Calculated properties

DFT-PBEsol predicts that delafossite silver aluminate (R-3m, #166) (remark: without LO-TO splitting) has a top zone-centre optical mode of 695 cm^-1. Experiment gives it a highest zone-centre phonon of 711 cm⁻¹ (3-layer polytype, powder, Raman).
rVV10 gives orthorhombic Ge2STe (Pmn2_1, #31) (remark: without LO-TO splitting) a top zone-centre optical mode of 286 cm^-1.
PET-OMat-S (machine-learned potential) predicts that Al5As2Bi3 (R3m) (remark: without LO-TO splitting) has a top zone-centre optical mode of 340 cm^-1.
DFT-PBEsol predicts that orthorhombic Ba4SeTe3 (Pmmm, #47) (pressure: 1.5 GPa) (remark: without LO-TO splitting) has a top zone-centre optical mode of 126 cm^-1.
DFT-HSE06 gives cubic ReRuRhGe (F-43m, #216) (remark: without LO-TO splitting) a top zone-centre optical mode of 156 cm^-1.
rVV10 gives monoclinic MnSnS4 (P2/m, #10) ([010], [001] shear strain component = +3%) (remark: without LO-TO splitting) a top zone-centre optical mode of 320 cm^-1.
DFT-PBEsol predicts that orthorhombic MgCd2Te3 (Cmc2_1, #36) (uniaxially strained by -0.75% along [001]) (remark: without LO-TO splitting) has a top zone-centre optical mode of 247 cm^-1.
DFT-r2SCAN predicts that WMoIrCo (Pmmm) (remark: without LO-TO splitting) has a top zone-centre optical mode of 227 cm^-1.